We ran r2SCAN+rVV10 on trigonal NaCaHoBr₆ (P3̄1c) and found that its average volume per atom is 32 Å3/atom. We ran r2SCAN+rVV10 on monoclinic PbPdH₂F₈ (C2/m) and found that its average volume per atom is 13 Å3/atom. When ZrNi2Ga2 (P4/nmm) is calculated with r2SCAN meta-GGA, the average volume per atom is 15 Å3/atom. We ran r2SCAN+U on monoclinic Rb₂Cr₃MoF₁₂ (C2/m) and found that its average volume per atom is 16 Å3/atom. We ran r2SCAN meta-GGA on KZrF5·H2O (P21/c) and found that its average volume per atom is 12 Å3/atom. When monoclinic C₆H₄BrN₃O₄ (P2₁/c) is calculated with r2SCAN+rVV10, the average volume per atom is 11 Å3/atom. Experimentally, C6H4BrN3O4 (P21/c) has a volume of 11.56 Å³/atom (173 K, diffraction). When Pt4Ag3 (Cm) is calculated with r2SCAN meta-GGA, the average volume per atom is 16 Å3/atom. We ran r2SCAN meta-GGA on monoclinic Na₃Mg₂SbSe₆ (C2/m) and found that its average volume per atom is 23 Å3/atom.